Computed values

Task: estimate the Boltzmann equation in the hybrid HSE06 result for CaMg3O12Ti4 (space group R3) (temperature: 300).
Answer: average lattice thermal conductivity at 300 K (HSE06) 6.4 W/m-K, smallest principal value of the HSE06 BTE lattice thermal conductivity tensor at 300 K 5.85 W/m-K, HSE06 Boltzmann-transport lattice thermal conductivity anisotropy (highest/lowest direction) at 300 K 1.14, mean relative phonon linewidth at 300 K (BTE, HSE06) 2.47 % and fractional contribution of the wave-like channel to κ_ph at T = 300 K (BTE, HSE06 force constants) 13.96 %

Task: estimate the r²SCAN+rVV10 result for K2CaHgSbAs (space group Pmc21).
Answer: computed direct gap E_g^dir 0.52 eV

Q: What does r2SCAN give for Al6Ca3O13Zn (space group R3m)?
A: The incompressibility is 105 GPa.

Q: What does r2SCAN give for Cs4CdGa12Sb6P4 (space group Cm)?
A: The atomic volume is 26 A^3/atom.

Task: estimate the r2SCAN result for B4DyFe (space group P4/mmm) (remark: 4f moments left out).
Answer: net magnetization 0.0 Bohr magnetons per atom

Task: estimate the isotropic Eliashberg theory in PBEsol result for BeCo3Si4 (space group R-3m).
Answer: isotropic Eliashberg T_c 0.2 K

Q: What does Boltzmann equation in PET-MAD, on a structure that the potential relaxed and DFT didn't give for La2MgTe4 (space group I-4m2) (temperature: 300)?
A: The off-diagonal share of the lattice thermal conductivity at 300 K in an MLIP-based BTE calculation is 2.00 %, the τ_4ph⁻¹/τ_tot⁻¹ for heat-carrying phonons at T = 300 K (machine-learned potential, Boltzmann equation) is 9.0 %, the phonon mean free path at which the normalized cumulative κ_L reaches 0.5 (BTE with an MLFF, T = 300 K) is 27.3 nm, the lattice contribution to the a-axis thermal conductivity at 300 K (MLFF + BTE) is 3.59 W/m-K, the bb component of the lattice thermal conductivity tensor at 300 K (BTE with MLIP force constants) is 3.59 W/m-K and the lattice thermal conductivity along the c axis at 300 K (BTE, MLIP) is 2.16 W/m-K.

Task: estimate the r²SCAN+U+rVV10 result for K5MnZrNbO5F6 (space group P-421m).
Answer: net magnetization 0.0 Bohr magnetons per atom

Task: estimate the r2SCAN result for NaO3Ta(01-18) surface (space group R-3c).
Answer: γ_surf 1.2 J m⁻²

Task: estimate the r2SCAN result for BO5ScTi (space group Cc) (temperature: 300, grain: 20).
Answer: maximum directional lattice thermal conductivity at 300 K from the Boltzmann transport equation with r2SCAN 6.13 W/m-K, isotopically pure average lattice thermal conductivity at 300 K (r2SCAN, BTE) 5.34 W/m-K, four-phonon scattering fraction for heat-carrying modes at 300 K from the Boltzmann transport equation with r2SCAN 6.0 %, Λ at κ_cum/κ_L = 0.5 (r2SCAN phonon BTE, 300 K) 22.3 nm, κ_L along a at 300 K (BTE, r2SCAN) 5.99 W/m-K and BTE-calculated b-direction phonon thermal conductivity κ_ph at 300 K in r2SCAN 4.54 W/m-K

Task: estimate the rev-vdW-DF2 result for Au5Sb2 (space group R-3m).
Answer: E_f 0.0 eV atom⁻¹

Task: estimate the r2SCAN result for SSeSi (space group P3221).
Answer: E_f -0.6 eV atom⁻¹

Task: estimate the r²SCAN+rVV10 result for Mg6As3P (space group P42/nmc).
Answer: net magnetization 0.0 Bohr magnetons per atom

Q: What does r2SCAN give for GaIrMgZr(0001) surface (space group P-3)?
A: The γ_surf is 1.1 J m⁻².

Q: What does DD-r²SCANH with spin-orbit coupling give for AsLi5O5 (space group C2/m)?
A: The computed energy gap is 6.5 eV.

Q: What does HSE06 give for Cs3KSnO4 (space group Cc)?
A: The computed direct gap E_g^dir is 4.01 eV and the computed band gap including spin-orbit coupling is 4.01 eV.

Task: estimate the r²SCAN with independent particles and HSE06's gap, at long wavelengths result for CuGeSbSe2Te (space group R3m).
Answer: static birefringence Δn (IPA) 1.119 and independent-particle refractive index in the long-wavelength limit 5.71

Q: What does r2SCAN give for Ba2H3I (space group P-3m1)?
A: The E_f is -1.1 eV atom⁻¹.

Q: What does r2SCAN give for AlCu2ITe2 (space group I-4m2)?
A: The E_f is -0.3 eV atom⁻¹.

Q: What does HSE06+D3 give for Br2Zr (space group P63/mmc)?
A: The atomic volume is 23 A^3/atom.

Q: What does AMSET without the carriers' screening of phonons (r²SCAN's bands fitted to HSE06's, with spin-orbit coupling) give for Pb2PoTe (space group R-3m) (temperature: 300, bands: hse06, carriers: holes, doping: 19)?
A: The POP share of the total hole scattering rate at 300 K (pure crystal) is 89 %, the Fröhlich scattering rate for holes in the pristine material at 300 K is 37.2 per ps and the Seebeck coefficient calculated with AMSET at 300 K and a hole concentration of 10¹⁹ cm⁻³ is 275 μV/K.

Q: What does HSE06 give for Os2P2Th (space group Pnma) (temperature: 300)?
A: The lattice contribution to the thermal conductivity at 300 K, maximum over all directions (Boltzmann transport, HSE06) is 15.22 W/m-K, the isotopically pure mean κ_L at 300 K (HSE06, BTE) is 12.90 W/m-K, the Γ_4ph/Γ_total of heat-carrying modes (300 K, BTE, HSE06) is 4.8 %, the phonon MFP at 50% of cumulative κ_L at 300 K from the HSE06 Boltzmann transport equation is 82.0 nm, the phonon thermal conductivity along a at 300 K from the BTE with HSE06 force constants is 11.89 W/m-K and the HSE06 phonon thermal conductivity in the b direction at 300 K from Boltzmann transport theory is 15.22 W/m-K.

Q: What does r2SCAN give for GeNiSe (space group P213)?
A: The E_f is -0.3 eV atom⁻¹.

Q: What does r2SCAN give for Ba3Co2N4Yb2 (space group Pccn)?
A: The net magnetization is 0.0 Bohr magnetons per atom.

Task: estimate the vdW-DF3-opt2 result for PbSc2Se4 (space group R-3m).
Answer: atomic volume 25 A^3/atom

Q: What does AMSET without the carriers' screening of phonons (r²SCAN's bands fitted to HSE06's, with spin-orbit coupling) give for Au2CuSe4Ta (space group P-42m) (temperature: 600, bands: hse06, carriers: electrons, doping: 19)?
A: The AMSET-calculated electron mobility μ_e at 600 K is 123 cm²/Vs, the electron mobility μ_e at 600 K along the second-highest-mobility axis (AMSET) is 113 cm²/Vs, the ratio of POP to total scattering rate for electrons in the pristine crystal at T = 600 K is 88 %, the inverse electron lifetime due to polar phonons in the impurity-free crystal at 600 K is 31.2 per ps, the AMSET carrier mobility at an n-type doping level of 10¹⁹ cm⁻³ and T = 600 K is 73 cm²/Vs and the electron conductivity σ_n at 600 K (10¹⁹ electrons/cm³, AMSET) is 116 S/cm.

Q: What does r²SCAN+rVV10 give for ordered NaSn0.5Ge0.5I1.5Br1.5(10-14) surface (space group R3)?
A: The γ_surf is 0.2 J m⁻².

Q: What does r2SCAN give for BeS2(001) surface (space group P-421m)?
A: The γ_surf is 0.0 J m⁻².

Q: What does r2SCAN give for InP?
A: The atomic volume is 26 A^3/atom.
Measurements on it find a volume of 25.27 Å³/atom (diffraction).

Q: What does r2SCAN give for GeTa2 (space group P-62m)?
A: The ρ is 14.28 g/cm^3, the energy relative to competing phases is 129 meV per atom, the atomisation energy per atom is 6.86 eV atom⁻¹ and the DOS at the Fermi level is 0.96 per eV per atom.

Task: estimate the r2SCAN result for O3Rb2Sn2(01-15) surface (space group R-3m).
Answer: γ_surf 0.4 J m⁻²

Task: estimate the r²SCAN+rVV10 result for HfGeCl6 (space group R-3).
Answer: atomic volume 25 A^3/atom